According to r²SCAN0, monoclinic LaSbS2Br2 (P21/c) has a formation energy of -1.6 eV per atom.
As measured, Ba5In4Te4S7 (Imm2) has a volume of 31.43 Å³/atom (293 K, diffraction). According to revPBE, orthorhombic Ba5In4Te4S7 (Imm2) has a volume of 34 Å³ per atom.
Experiment gives FeCr2O4 (Fd-3m) a formation enthalpy of -1445.5 kJ/mol, or -2.1402 eV/atom (chromite, 298.15 K). At the LAK level, spinel FeCr2O4 shows a formation energy of -2.3 eV per atom.
At the r²SCANh level, BaCuB2O5 (C2) shows a computed band gap of 3.1 eV.
Experimentally, MgAl2O4 (Fd-3m) has a refractive index of 1.72 (cubic spinel, ceramic). At the revPBE+D3 level, MgAl2O4 spinel (Fd-3m) (remark: of the electrons alone, at long wavelengths) shows a refractive index of 1.75 and a birefringence of 0.000.
According to rev-vdW-DF2, monoclinic TaNi3 (P21/m) has a magnetic moment of 0.0 μB per atom.
When ErBiW2O9 (Pnma) is measured, a = 32.112, b = 5.64, c = 3.958 Å (293 K, diffraction, on the paper's own axes). At the optB86b-vdW level, orthorhombic ErBiW2O9 (Pnma) shows a lattice constant a of 31.985 Å, a lattice constant b of 5.646 Å and a lattice constant c of 3.931 Å.
In the lab, Ni3S4 (Fd-3m) shows a formation enthalpy of -301.2 kJ/mol (298 K). At the r²SCAN+D3 level, spinel Ni3S4 (remark: D3 may have made this false) shows a formation energy of -0.5 eV per atom.
According to r²SCAN+U, hexagonal LuMnO3 (P63cm) has a formation energy of -3.0 eV per atom.
As measured, BaZn2As2 (tetragonal ThCr2Si2-type (beta), I4/mmm) has a band gap of 0.23 eV (ceramic, four-probe dc conductivity). According to CAM-B3LYP, alpha-BaZn2As2 (at the r²SCAN equilibrium geometry) has a computed band gap of 3.2 eV.
In experiments on CsLiSO4 (Pnma), the volume is 16.19 Å³/atom (diffraction). At the rVV10 level, orthorhombic CsLiSO4 (Pnma) shows a volume of 16 Å³ per atom.
Experiment gives GdRh (Pm-3m) a Debye temperature of 198 K (CsCl type, polycrystal, calorimetric, heat pulse calorimetry). At the RPBE level, CsCl-type GdRh shows a longitudinal speed of sound of 3.62 km/s, a transverse speed of sound of 1.70 km/s and a Debye temperature of 205 K.